Within GGA-PBE, AgAlSSe in Cc is found to have a cell length a of 8.317 Å, a lattice parameter b of 8.329 Å, a c-axis length of 6.752 Å and a β (conventional cell) of 127.0 degrees. Within r²SCAN, the (110) surface of TiTaSi4 in F222 (4.1 Å film) is found to have an E$_{vac}$ − E$_F$ of 4.03 eV. Zn3CdTe2Se2 in Cmm2 was studied in r²SCAN, where its calculated band gap equals 1.23 eV. Within DFT-LDA, a (10-10)-oriented hexagonal close-packed ruthenium surface (9.3 Å thick) is found to have a surface energy of 3.60 J m⁻². Within PBE+SOC, a (001) film of TiSi2 (about 8 Å thick, with Nb for the outermost Ti) is found to have a mean density of states in a window of roughly ±0.2 eV centred on E$_F$ of 0.766 states/eV per atom. A neutral N vacancy (site 12 of 12) in YIn$_2$Ga$_9$N$_{12}$ in P1 (periodic cell with 24 atoms) was studied in GGA-PBE, where its calculated largest eigenvalue gap in the neighborhood of the Fermi level equals 0.773 eV and its calculated electronic gap between occupied and empty levels equals 0.000 eV. Within PW91, Nb2CN in P3m1 is found to have a calculated band gap of 0.00 eV. NiFe in P4/nmm was studied in GGA-PBE, where its volume per atom equals 11.3 Å^3/atom. In the lab, NiFe (P4/mmm) shows a volume of 11.49 Å³/atom (diffraction). A Bi-for-W substitution in ordered W$_{0.5}$Mo$_{0.5}$Te$_2$ in P-6m2 (1-in-4 doping, with -1.6% equibiaxial strain parallel to (0001)) was studied in DFT-LDA (remark: doubtful: it includes the strain energy of another functional's geometry), where its ΔE$_{sub}$ equals 2.91 eV. a (110)-oriented W$_2$Mo surface in Cmme (6.4 Å thick) was studied in DFT-LDA, where its mean density of states in a window of roughly ±0.2 eV centred on E$_F$ equals 0.998 states/eV per atom. Within DFT-LDA, a (110)-cut slab of MnZnS$_2$ (film thickness ~7 Å, {100}-oriented with respect to the parent cubic axes, Sn in place of the outermost Mn) is found to have an average distance from each atom to its closest neighbor of 2.471 Å, a thickness excluding van der Waals radii of 7.148 Å and a nearest-neighbour distance from a substitution site to the rest of the slab of 2.682 Å. Within r²SCAN, a (010)-oriented B$_3$SbAs$_2$ surface in Imm2 (20.9 Å thick) is found to have an E$_{vac}$ − E$_{VBM}$ of 4.82 eV. Within GGA-PBEsol, Ti2Ga in P63/mmc is found to have a calculated band gap of 0.00 eV. A (100) film of Pt2GeSi (about 7 Å thick ({110} on the underlying tetragonal axes)) was studied in GGA-PBE, where its E$_{vac}$ − E$_F$ equals 4.83 eV. NbSSe in P6$_3$mc was studied in rev-vdW-DF2, where its mean density of states in a window of roughly ±0.2 eV centred on E$_F$ equals 0.909 states/eV per atom. A neutral Ga vacancy in cubic gallium phosphide (phosphorus-rich, 32 atoms/cell) was studied in GGA-PBEsol, where its defect formation enthalpy ΔH$_f$ equals 3.59 eV.